First-principles data

crystal  symmetry  system  functional  result  expt.
TaTiAlO$_6$  P$\bar{4}$2$_1$m, tetragonal  -  r²SCAN  calculated energy band gap 2.7 eV  -
CdTl$_2$O$_2$  P$\bar{3}$m1, trigonal  -  HSE  formation energy per atom -0.7 eV atom⁻¹  -
TiSe$_2$O$_6$  P$\bar{3}$, trigonal  -  r²SCAN+D4  formation energy per atom -1.6 eV atom⁻¹  -
CaRuGe  P4/nmm  -  r²SCAN+rVV10  magnetization M 0.0 Bohr magnetons per atom  -
RbKO2  P-62m  -  a calculation of effective masses (r²SCAN on HSE06's structure, without spin-orbit coupling)  smallest principal effective mass of holes 4.65 m_0; maximum eigenvalue of the hole effective-mass tensor 9.65 m_0; energy separation to the next band at the valence band maximum 0.00 eV; minimum CB to CB+1 separation ΔE$_{min}$ around the CBM 0.64 eV; smallest separation ΔE$_{min}$ to the next band for near-edge hole states 0.00 eV  -
CdCs$_2$O$_2$  Ibam, orthorhombic  -  HSE  magnetization M 0.0 Bohr magnetons per atom  -
AgRbF$_6$  R$\bar{3}$, rhombohedral  -  r²SCAN  frequency of the highest optical mode at q = 0 neglecting LO–TO splitting 627 1/cm; strongest Raman mode frequency 546 1/cm; Raman efficiency of the most intense line above 50 cm⁻¹ 799.9 10⁻⁹ per cm and steradian; combined scattering efficiency of all Raman peaks above 50 cm⁻¹ (longitudinal optical phonons omitted) 1753.9 10⁻⁹ per cm and steradian; contribution of the strongest Raman mode to the total peak area above 50 cm⁻¹ (without longitudinal optical modes) 46 %  -
thallium lead triiodide (TlPbI$_3$)  Cmcm, orthorhombic  -  r²SCAN+rVV10  volume 41 Å3/atom  volume 40.81 Å³/atom (diffraction)
RbIF2  Pa-3  -  r²SCAN+rVV10  volume 25 Å3/atom  -
OsRuGe$_2$Si  Pbcn, orthorhombic  -  HSE  calculated energy band gap 1.0 eV  -
SnEuCaCl$_6$  P3m1, trigonal  -  the Hubbard-I limit (on PBEsol, with multiplets scaled to measurement)  valency of the f-element ion within the Hubbard-I approximation 2  -
ZnNa$_4$PBr$_3$  P6$_3$/mmc, hexagonal  -  r²SCAN  volume 24 Å3/atom  -
disodium tetrachloropalladate (Na$_2$PdCl$_4$)  C2/m, monoclinic  no spin  r²SCAN  volume 24 Å3/atom  Na2PdCl4 (P4/ncc): volume 24.56 Å³/atom (diffraction)
Cu$_2$ZrP$_2$  P$\bar{3}$m1, trigonal  -  GGA-PBEsol  ρ$_{ph}$(300 K) along the most conductive axis 14.21 μΩ-cm; maximum-to-minimum directional resistivity ratio 1.60; phonon-limited electrical resistivity at 77 K from the Ziman formula 2.29 μΩ-cm; relative temperature coefficient of the electron-phonon resistivity, d(ln ρ)/dT, at 300 K 0.39 % per K; Drude relaxation time at 300 K 27.9 fs; Drude plasma frequency ω$_p$ from PBEsol 3.04 eV  -
YNaCS  C2/m, monoclinic  -  r²SCAN+rVV10  calculated energy band gap 0.0 eV  -
Chevrel-phase Mo$_3$CuS$_4$  P$\bar{1}$, triclinic  -  r²SCAN+rVV10, from the Fermi surface  mean intraband plasma frequency 1.82 eV  -
tetragonal BiLaOS$_2$  -  -  r²SCAN+rVV10  conduction-band effective mass 0.21 m_0  -
HgAgSI  Pmma, orthorhombic  -  r²SCAN+D4  ρ 6.65 g cm⁻³; formation energy with respect to competing phases -8 meV/atom  HgAgSI (high-temperature orthorhombic): density 6.67 g/cm³ (directly measured density)
YNiAsH  P3m1  -  r²SCAN  calculated energy band gap 0.0 eV  -
TiGa$_2$Sr$_3$O$_8$  Pca2$_1$, orthorhombic  -  r²SCAN  ρ 5.36 g cm⁻³; formation energy with respect to competing phases 22 meV/atom; cohesive energy (E$_{coh}$) 5.64 eV atom⁻¹  -
GaPtSi  Pnma, orthorhombic  -  GGA-PBE  ρ 9.48 g cm⁻³; formation energy with respect to competing phases -21 meV/atom; cohesive energy (E$_{coh}$) 4.77 eV atom⁻¹; N(E$_F$) 0.35 per eV per atom  -
half-Heusler SnPdZr  -  temperature: 300  PET-OMAD, anharmonic (SCPH), static frequency at 300 K, on a structure that the potential relaxed and DFT didn't  static SCPH frequency of the lowest zone-center optical mode at 300 K using an MLIP 171 1/cm  -
sodium aluminum tetrafluoride (NaAlF$_4$)  Cmcm, orthorhombic  -  r²SCAN  formation energy per atom -3.6 eV atom⁻¹  -
K3Ta2AsS11  Cc  -  r²SCAN+rVV10  volume 24 Å3/atom  volume 24.22 Å³/atom (100 K, diffraction)
Y3Au2  P4/mbm  -  GGA-PBEsol  volume 24 Å3/atom  volume 25.38 Å³/atom (293 K, diffraction)
Cd$_3$LaTlSe$_5$  P3m1, trigonal  -  r²SCAN+rVV10  formation energy per atom -1.1 eV atom⁻¹  -
In$_2$CuNaS$_4$  I$\bar{4}$, tetragonal  -  r²SCAN  calculated energy band gap 0.8 eV  -
RbNbMoO6  Ima2  -  r²SCAN  formation energy per atom -2.5 eV atom⁻¹  -
zinc telluride (ZnTe)  -  -  r²SCAN  shear modulus G 25 GPa; modulus of elasticity in tension 65 GPa  shear modulus 23.5 GPa, Young's modulus 61.3 GPa (bulk sample, nanoindentation)
Y$_2$CBr$_2$  R$\bar{3}$m, rhombohedral  -  rev-vdW-DF2  volume 24 Å3/atom  -
BaThB$_2$O$_6$  R$\bar{3}$, rhombohedral  -  DD-r²SCANH with spin-orbit coupling  calculated energy band gap 7.8 eV  -
MgGe2O4  P2/m  -  HSE  calculated energy band gap 3.5 eV  -